With HSE06, we obtain for HgZn2F6 (space group Pmn2_1, orthorhombic) a calculated least direct gap of 3.17 eV.
Calculations on K2PdI2Br4 (space group I4/mmm) with HSE06 yield a calculated band gap of 0.94 eV.
With r2SCAN+rVV10, we obtain for Bi2O3 (space group Pnma, orthorhombic) a density of 8.90 g/cm³, an energy above competing phases of 45 meV/atom and a cohesive energy of 4.03 eV/atom. In the lab, Bi2O3 (P21/c) shows a cohesive energy of 1735.6 kJ/mol (298 K, enthalpy of atomisation at 298.15 K). In the lab, Bi2O3 (bismite, P21/c) shows a density of 9200 kg/m³ (298 K).
Calculations on Ba2FeTiO6 (space group R-3m, rhombohedral) with r2SCAN+U yield a density of 5.86 g/cm³ and an energy above competing phases of -8 meV/atom.
Calculations on LiScGe (space group P6_3mc, hexagonal) with r2SCAN yield a volume of 17.1 Å³/atom.
With HSE06, we obtain for Hf3Te2S2Br4 (space group P2/m, monoclinic) a calculated band gap of 1.22 eV.
With HSE06, we obtain for Ba5Sb4 (space group Cmce, orthorhombic) a calculated least direct gap of 1.12 eV.
With r2SCAN+U, we obtain for KMnFe4O8 (space group C2/m, monoclinic) a largest atomic moment of 3.62 μB.
Calculations on Li3AlP2 (space group P-4m2, tetragonal) with LAK yield a density of 1.89 g/cm³. Experiment gives Li3AlP2 (orthorhombic) a density of 1.866 g/cm³ (calculated from X-ray cell).
With r2SCAN+rVV10, we obtain for Rb2ThI6 (space group Fm-3m, cubic) a volume of 46.4 Å³/atom.
With r2SCAN, we obtain for KCuMnTe2 (space group I-4m2) a calculated band gap of 1.64 eV. Experiment gives KCuMnTe2 (alloy, I4/mmm) a band gap of 0.95 eV (diffuse reflectance at room temperature).
With r2SCAN, we obtain for α-cristobalite GeO2 a calculated band gap of 4.20 eV. In experiments on GeO2 (amorphous), the optical gap is 5.63 eV.
With DD-RSH-CAM with spin-orbit coupling, we obtain for Sr3SnSe4 (space group R3m) a calculated excess of the least direct gap over the band gap by DD-RSH-CAM of 0.00 eV.
Calculations on YbCoO3 (space group Pnma) with r2SCAN+U (remark: the magnetic order is undecided) yield a largest atomic moment of 0.94 μB and a magnetisation of 0.23 T.
Calculations on Rb2Ca2O3(O2)5 (space group Pm, monoclinic) with PBE yield a density of 2.84 g/cm³, an energy above competing phases of 61 meV/atom, a cohesive energy of 3.66 eV/atom and a states at Fermi level of 0.13 per eV per atom.
Calculations on BaU2O7 (space group I4/mmm) with r2SCAN yield a calculated band gap of 1.77 eV.